Task: estimate the HSE06+D3(BJ) result for ZrSnSSe3 (P1).
Answer: volume 23.9 Å³ per atom

Q: What does MACE-MPA-0 (machine-learned potential) give for CoNi2Te2 (Ibam, #72)?
A: The volume is 16.3 Å³ per atom.

Q: What does MACE-MPA-0 (machine-learned potential) give for W4Pt5Cu (P4/mmm)?
A: The volume is 15.3 Å³ per atom.

Task: estimate the PBEsol result for LaSn (P21/m, #11).
Answer: volume 30.9 Å³ per atom

Task: estimate the PBEsol result for V3Mo2Rh (P4/mmm, #123).
Answer: volume 13.8 Å³ per atom

Q: What does r²SCAN give for Ti2VO6 (Pnnm, #58)?
A: The volume is 10.8 Å³ per atom.

Task: estimate the r²SCAN result for La2ZnRhO6 (P21/c).
Answer: volume 12.5 Å³ per atom
When it is measured, the volume is 12.50 Å³/atom (diffraction).

Task: estimate the PBEsol result for Cr3CoB2 (Fmm2, #42).
Answer: volume 8.9 Å³ per atom

Q: What does PBEsol give for ScFe2SiC (Cmcm, #63)?
A: The volume is 11.8 Å³ per atom.

Q: What does PBEsol give for Cd4SnSe2Te3 (C2, #5)?
A: The volume is 25.8 Å³ per atom.

Task: estimate the MACE-MPA-0 (machine-learned potential) result for NaBeZn3P3 (Cm, #8).
Answer: volume 18.4 Å³ per atom

Q: What does PET-OMAD-S (machine-learned potential) give for Au7Ag2In2 (C2/m, #12)?
A: The volume is 18.6 Å³ per atom.

Task: estimate the r2SCAN+rVV10 result for TiCo2Se3 (P21/m, #11).
Answer: volume 19.6 Å³ per atom

Task: estimate the r²SCAN result for SrPtTe (Cmcm, #63).
Answer: volume 26.6 Å³ per atom

Q: What does r²SCAN give for Ti4NbMo3Fe4 (P2/m, #10)?
A: The volume is 14.6 Å³ per atom.

Task: estimate the vdW-DF2 result for ordered In0.375Ga0.125Al0.5Sb0.875As0.125 (Pm, #6).
Answer: volume 34.2 Å³ per atom

Task: estimate the r²SCAN result for Y2Ge3N4O3 (P-421m).
Answer: volume 13.0 Å³ per atom

Task: estimate the LDA result for SrGeS3 (Pm-3m, #221).
Answer: volume 21.5 Å³ per atom

Task: estimate the PBEsol result for AuIn6Bi2 (P2/m).
Answer: volume 28.3 Å³ per atom

Task: estimate the PET-MAD-S 1.6 (machine-learned potential) result for RbInPo (P21/m).
Answer: volume 41.6 Å³ per atom

Q: What does PBEsol give for Li2WO4-IV (C2/c)?
A: The volume is 10.3 Å³ per atom.
In experiments on Li2WO4 (C2/c), the volume is 10.36 Å³/atom (diffraction).

Task: estimate the PET-OMat-S (machine-learned potential) result for hexagonal samaria (P-3m1, #164).
Answer: volume 15.0 Å³ per atom
Measurements on Sm2O3 (C2/m) find a volume of 14.97 Å³/atom (diffraction).

Q: What does r²SCAN give for TiOs2Si (Fm-3m, #225)?
A: The volume is 13.6 Å³ per atom.

Task: estimate the MS-PBEl result for RbYIn2I6 (R3).
Answer: volume 51.9 Å³ per atom